Calculated properties

compound & space group & system & method & remark & cell volume per atom [Å3/atom] & measured \\
\hline
HfSn2TiS8 & C2/m & +2.4% biaxial strain in the (001) plane & PBEsol & - & 22.8 & - \\
NaMg2InSe4 & I-42m & - & PET-MAD-S 1.6+D3(BJ) (machine-learned potential) & - & 27.8 & - \\
Na4Cu2I5Cl & C2/m & - & r2SCAN & - & 28.7 & - \\
Rb6GaBAs4 & C2 & - & r2SCAN & - & 38.0 & - \\
Nb12InAl3 & Pmmm & +1.5% uniaxial strain along [010] & SevenNet-l3i5 (machine-learned potential) & - & 18.1 & - \\
Ti6RuTeSe & P-62c & - & PBEsol & - & 16.5 & - \\
Ta4TiV3Fe4 & P2/m & - & HSE06 & - & 13.8 & - \\
WNi3 & Pm-3n & - & PBEsol & - & 11.7 & - \\
KNbSe2 & P6_3/mmc & - & SG4 & - & 22.1 & volume = 22.34 Å³/atom (diffraction) \\
Ca3NbFe2S9 & P-3m1 & - & r2SCAN & - & 21.0 & - \\
GePbC2 & P3m1 & - & r2SCAN+rVV10 & - & 15.2 & - \\
Ta2Mn & I4/mmm & - & PET-OMat-S (machine-learned potential) & - & 15.7 & - \\
NbInF3 & Pm-3m & - & SCAN & - & 16.0 & - \\
LaClAt2 & R3m & - & r2SCAN+D3(BJ) & - & 39.6 & - \\
TiIrO4 & Pmmm & - & PBEsol & - & 10.5 & - \\
Na2ZrSeO6 & R-3 & - & PET-OMat-S (machine-learned potential) & - & 11.4 & - \\
ordered AgTlS1.5Te0.25Se0.25 & P1 & under uniaxial strain of +1.2% in the [001] direction & PBEsol & - & 26.4 & - \\
TaCu4Al5 & P4/mmm & - & PET-OMat-S (machine-learned potential) & doubtful: it relaxed to a cell whose proportions differ from the given one's by over 8% & 14.0 & - \\
TlHF2 & R-3m & - & SevenNet-0 (machine-learned potential) & - & 20.0 & - \\
MgSc4InC2 & P-6m2 & - & PBEsol & - & 18.6 & - \\
MgAs4O8 & P-1 & - & r2SCAN+D3(BJ) & doubtful: it relaxed to a cell whose proportions differ from the given one's by over 8% & 13.6 & - \\
LaBi & P4/mmm & - & N12 & - & 31.4 & - \\
Sc2Zn2O5 & P-3m1 & - & LDA & - & 10.8 & - \\
Mg2ScTiIr2Zn2 & P-4m2 & - & SevenNet-0 (machine-learned potential) & - & 16.2 & - \\